First-principles data

## GaIn2S4 (space group P3m1, no. 156)
r2SCAN+rVV10 results
density of states within about 0.4 eV of the Fermi level: 0.353 states/eV per atom

## C2TaV (space group R-3m, no. 166), Mo on the vanadium site, x_Mo = 25%
DFT-LDA results
density of states within about 0.4 eV of the Fermi level: 0.429 states/eV per atom

## BaGa5 (space group P6/mmm, no. 191)
rVV10 results
density of states within about 0.4 eV of the Fermi level: 0.452 states/eV per atom

## CoGe4Ni2Ru (space group Pm, no. 6), neutral Co vacancy (site 1 of 2), supercell of 32 atoms
r²SCAN results
density of states within about 0.4 eV of the Fermi level: 0.330 states/eV per atom

## Al5BN4P2 (space group P3m1, no. 156)
GGA-PBE results
density of states within about 0.4 eV of the Fermi level: 0.116 states/eV per atom

## AsGa4N3 (space group P3m1, no. 156), Si on the As site, site fraction 1/4
GGA-PBEsol results
density of states within about 0.4 eV of the Fermi level: 0.096 states/eV per atom

## hexagonal B2Hf, neutral O interstitial, supercell of 24 atoms
GGA-PBE results
density of states within about 0.4 eV of the Fermi level: 0.142 states/eV per atom

## C2HfN3Zr4 (space group Cm, no. 8), B on the C site (next to 2 Hf and 4 Zr), site fraction 1/6
GGA-PBEsol results
density of states within about 0.4 eV of the Fermi level: 0.252 states/eV per atom

## CTaW (space group P3m1, no. 156), neutral Ta antisite on the W site, supercell of 27 atoms
GGA-PBE results
density of states within about 0.4 eV of the Fermi level: 0.344 states/eV per atom

## AuIn4 (space group I4/mmm, no. 139), neutral Au vacancy, supercell of 25 atoms
r²SCAN results
density of states within about 0.4 eV of the Fermi level: 0.393 states/eV per atom

## C11b HfPd2, neutral Hf vacancy, 27-atom supercell at +2.4% (001) epitaxial strain
GGA-PBEsol results
density of states within about 0.4 eV of the Fermi level: 0.625 states/eV per atom

## Li3Sc (space group Pm-3m)
GGA-PBEsol results
density of states within about 0.4 eV of the Fermi level: 1.312 states/eV per atom
shear modulus (Hill average): 6.26 GPa
Young's modulus (Hill average): 17.23 GPa
Poisson's ratio (Hill average): 0.376

## VPtSe2Te2 (space group Pm), As substituting for Se (next to 2 Pt and 1 V), 1 in 8
GGA-PBE results
density of states within about 0.4 eV of the Fermi level: 0.457 states/eV per atom
spin polarisation near the Fermi level: 44.45 %
net spin moment of the cell: 3.805 μB
largest spin moment on one atom: 1.206 μB

## AuW (space group Pm-3m, no. 221)
RPBE results
density of states within about 0.4 eV of the Fermi level: 1.189 states/eV per atom
energy of mixing from Au and W in the Im-3m structure: 819.8 meV/atom

## LiMg7 (space group P-6m2, no. 187), Pb on the Mg site (site 2 of 3), site fraction 1/21
GGA-PBEsol results
density of states within about 0.4 eV of the Fermi level: 0.372 states/eV per atom

## Al2C4Mo3Ti3 (space group P3m1, no. 156)
r²SCAN results
density of states within about 0.4 eV of the Fermi level: 0.406 states/eV per atom

## NaAlSi (space group P4/nmm), neutral Al vacancy, 24-atom cell
r²SCAN results
density of states within about 0.4 eV of the Fermi level: 0.214 states/eV per atom

## Rh (space group Fm-3m)
GGA-PBEsol results
density of states within about 0.4 eV of the Fermi level: 1.341 states/eV per atom

## Ge4Pb2SiSn (space group Amm2, no. 38)
r²SCAN results
density of states within about 0.4 eV of the Fermi level: 0.101 states/eV per atom
highest zone-centre vibration of the computed cell: 337.9 cm⁻¹
energy of mixing from SnSi3Ge4 and SnPb3Ge4 in the Amm2 structure: 40.05 meV/atom

## Al2Si2Sr (space group P-3m1, no. 164), neutral Sr antisite on the Al site, supercell of 45 atoms
PBE+D4 results
density of states within about 0.4 eV of the Fermi level: 0.159 states/eV per atom

## millerite (NiS) (space group R3m), neutral Ni interstitial, 30-atom cell
r²SCAN results
density of states within about 0.4 eV of the Fermi level: 0.485 states/eV per atom

## MoNbS4, sheet
DFT-LDA results
remark: doubtful
density of states within about 0.4 eV of the Fermi level: 0.468 states/eV per atom

## InPbTe2 (space group R-3m, no. 166)
MS2 results
density of states within about 0.4 eV of the Fermi level: 0.428 states/eV per atom

## IrMo3 (space group P4_2/mmc, no. 131), W on the Mo site (site 2 of 2), -1.2% biaxial strain in the (001) plane, 1/24 doping
GGA-PBEsol results
density of states within about 0.4 eV of the Fermi level: 1.041 states/eV per atom

## CsMn2P2 (space group I4/mmm, no. 139)
DFT-LDA results
density of states within about 0.4 eV of the Fermi level: 0.688 states/eV per atom
spin polarisation near the Fermi level: -59.47 %
largest spin moment on one atom: 2.035 μB
measured: ordered moment = 2.94 μB (for Mn, 3.5 K, neutron powder diffraction)

## rutile CrO2 (space group P42/mnm)
GGA-PBE results
density of states within about 0.4 eV of the Fermi level: 0.321 states/eV per atom
spin polarisation near the Fermi level: 99.08 %
largest spin moment on one atom: 2.108 μB

## Nb4CN (space group P21/m), Hf substituting for Nb (next to 3 C), 6.25% Hf
GGA-PBEsol results
density of states within about 0.4 eV of the Fermi level: 0.447 states/eV per atom

## rock-salt HfC (space group Fm-3m), W substituting for Hf, 25% W
r²SCAN results
density of states within about 0.4 eV of the Fermi level: 0.271 states/eV per atom

## BeGaTa3 (space group Cmmm, no. 65)
WC results
density of states within about 0.4 eV of the Fermi level: 0.517 states/eV per atom

## GeSiTi (space group Fdd2, no. 43), (100) facet, 6.1-Å-thick slab
BLYP results
density of states within about 0.4 eV of the Fermi level: 0.797 states/eV per atom

## Ge3C (space group R3m), neutral Ge vacancy (next to 1 C), 28-atom cell
GGA-PBE results
density of states within about 0.4 eV of the Fermi level: 0.183 states/eV per atom

## Mg2Sc (space group P6_3/mmc, no. 194), Ag on the Mg site, site fraction 1/16
GGA-PBEsol results
density of states within about 0.4 eV of the Fermi level: 1.041 states/eV per atom